{"compound": "orthorhombic LiHfZr2", "space_group": "Pmm2, no. 25", "system": "uniaxially strained by +0.75% along [001]", "method": "PW91", "near-Fermi-level density of states (DOS, window half-width ≈ 0.2 eV) [states/eV per atom]": 1.226, "mean Fermi velocity ⟨v_F⟩ [10⁵ m/s]": 2.483}
{"compound": "orthorhombic ScNbO4", "space_group": "Cmmm, no. 65", "method": "SevenNet-l3i5 (machine-learned potential)", "remark": "without LO-TO splitting", "ω_max(Γ) [cm⁻¹]": 769}
{"compound": "orthorhombic Pb2TiSnO6", "space_group": "Pmm2, no. 25", "method": "GGA-PBEsol", "average volume per atom [A^3/atom]": 13.1}
{"compound": "rhombohedral InScZnO4", "space_group": "R3m, no. 160", "method": "LDA", "Hill shear modulus [GPa]": 55.95, "VRH-averaged elastic modulus E [GPa]": 151.2, "c11 [GPa]": 268.1, "c12 [GPa]": 170.5, "c13 [GPa]": 105.5}
{"compound": "cubic SiGeO4", "space_group": "F-43m, no. 216", "method": "PBE+U", "m_e* [m0]": 0.47}
{"compound": "trigonal WMoS2Se2", "space_group": "P3m1, no. 156", "system": "+4.5% equibiaxial strain in (0001)", "observed": "WMoS2Se2 (alloy, P63/mmc): optical gap 1.74 eV (nanostructure, UV-Vis absorbance)", "method": "PBE0@PBE", "computed direct band gap [eV]": 2.305}
{"compound": "trigonal AuBiO2", "space_group": "P3m1, no. 156", "method": "PBE+D3(BJ)", "ρ_calc [g/cc]": 10.20, "average nearest-neighbour interatomic distance [Å]": 2.232, "c-axis lattice parameter [Å]": 5.120, "average distance from the O site to its first coordination shell [Å]": 2.333}
{"compound": "CuPt-ordered GaAlAs2", "system": "uniaxially strained by +3.6% along [0001]", "method": "GGA-PBEsol", "remark": "without LO-TO splitting", "ω_max(Γ) [cm⁻¹]": 347}